1. ordered In0.5Ga0.5P (space group P3m1, no. 156), (11-20) slab, t_film = 8.0 Å: PBEsol+D3 (remark: doubtful: it includes the strain energy of another functional's geometry) surface energy 0.8 J/m²
2. CoCu2 (space group I4/mmm), (001) surface, 22.0 Å film: PET-OMat-S (machine-learned potential) surface energy 1.6 J/m²
3. zinc-blende AlSb: HSE06@PBE calculated smallest direct gap 1.934 eV [experiment: smallest direct gap 2.22 eV]
4. ZrAlN2 (space group P-3m1, no. 164): PBE lattice constant a 3.018 Å, lattice constant c 5.388 Å
5. PdNiGeSi (space group Pmm2, no. 25): LAK density of states within about 0.4 eV of the Fermi level 0.292 states/eV per atom
6. PbGeSi6C6Sn2 (space group Pm, no. 6): PET-OMAD-S (machine-learned potential) volume 16 Å³ per atom
7. HfNbAl6 (space group C2/m, no. 12), (010) slab, t_film = 9.7 Å: PET-MAD-S 1.6 (machine-learned potential) surface energy 2.0 J/m²
8. NbWS2Se2 (space group P3m1), Bi substituting for W, 1 in 4: rev-vdW-DF2 density of states within about 0.4 eV of the Fermi level 0.540 states/eV per atom
9. TiTaS2Te2 (space group C2/m, no. 12): MACE-MPA-0 (machine-learned potential) (remark: doubtful: it includes the strain energy of another functional's geometry) energy of formation -0.8 eV per atom
10. ordered Hf0.5Zr0.5Se2 (space group I-4m2, no. 119), (100) slab, t_film = 7.9 Å: PBE ionization potential 5.4 eV
11. InAl2P2As (space group P3m1, no. 156): PET-OMat-S (machine-learned potential) lowest optical phonon at the zone centre (negative if imaginary) 54.67 cm⁻¹
12. CoNi3Si8 (space group Pm-3m), As substituting for Si, 12.5% As: PBEsol density of states within about 0.4 eV of the Fermi level 0.280 states/eV per atom
13. MgSiN2 (space group P3m1, no. 156): PBE calculated band gap 1.5 eV [experiment: MgSiN2 (Pna21): band gap 5.6 eV (X-ray emission and absorption)]
14. Ga3AlP2As2 (space group Cm), (010) surface, 7.9 Å film: PBEsol surface energy 0.8 J/m²
15. Ta2NbVO10 (space group Pm, no. 6): LAK (remark: doubtful) mean electron mass 2.14 electron masses
16. ordered Hf0.5Ti0.5N (space group C2/m, no. 12), (010) slab, t_film = 9.3 Å: LDA density of states within about 0.2 eV of the Fermi level 0.361 states/eV per atom
17. ordered Ge0.5Si2.5N4 (space group Pm, no. 6), substitutional Se on the N site (site 7 of 8), 1/16 substitution: vdW-DF (remark: doubtful: it includes the strain energy of another functional's geometry) substitution energy 5.9 eV
18. MoAlB (space group C2/c, no. 15), substitutional vanadium on the Mo site, 1/10 substitution: r2SCAN density of states within about 0.4 eV of the Fermi level 0.211 states/eV per atom
19. monoclinic GaAlO3, (100) slab, t_film = 5.9 Å: LDA (remark: doubtful: it includes the strain energy of another functional's geometry) surface energy 0.8 J/m²
20. Ti4Ru5Ni (space group P4/mmm, no. 123), substitutional Fe on the Ru site (next to 4 Ni, 6 Ru and 4 Ti), doped with 10% iron: PBEsol density of states within about 0.4 eV of the Fermi level 0.691 states/eV per atom, spin polarisation near the Fermi level -25.30 %, net spin moment of the cell 4.519 μB, largest spin moment on one atom 2.381 μB
21. BiSb3 (space group R3m), (11-20) surface, 8.7 Å film: PBE (remark: doubtful: it includes the strain energy of another functional's geometry) surface energy 0.3 J/m²
22. B20 NiSi (space group P213), (001) surface, 8.9 Å film: PBEsol work function 4.8 eV [experiment: NiSi (Pnma): work function 4.82 eV]
23. Au2SiP2 (space group Cmcm, no. 63): PBEsol volume 19 Å³ per atom
24. NbIrGe (space group Pnma), (010) surface, 7.8 Å film: PET-OMat-S (machine-learned potential) surface energy 2.1 J/m²
25. InAlNSb (space group P3m1, no. 156), (11-20) slab, t_film = 3.9 Å: optB88-vdW ionization potential 5.2 eV
26. hcp Cu, (0001) slab, t_film = 22.7 Å: r2SCAN (remark: doubtful) work function 4.8 eV [experiment: Cu (Fm-3m): work function 4.7 eV (approximate value, photoelectric)]
27. 3R-NbS2 (space group R3m, no. 160), atomically thin sheet, 3 monolayers: rVV10 work function 6.3 eV
28. Cu2STe (space group P4mm): r²SCAN+D4 density of states within about 0.4 eV of the Fermi level 0.535 states/eV per atom
29. I-Cu2WS4 (space group I-42m, no. 121), atomically thin sheet, number of layers: 1: HSE03 electron affinity 4.0 eV
30. NiCuZn2 (space group Pmmm, no. 47), subjected to -2.4% equibiaxial strain parallel to (010), a {001} plane of the underlying tetragonal lattice: PBE density of states within about 0.4 eV of the Fermi level 0.384 states/eV per atom
31. GeSi7 (space group R3), Sb substituting for Ge, 1 in 4: PBE substitution energy 0.6 eV
32. alpha-quartz SiO2 (space group P3221), (0001) surface, 7.3 Å film: revPBE (remark: doubtful: it includes the strain energy of another functional's geometry) surface energy 2.1 J/m² [experiment: SiO2 (quartz, P3121): mean surface energy 0.78 J/m² (powder)]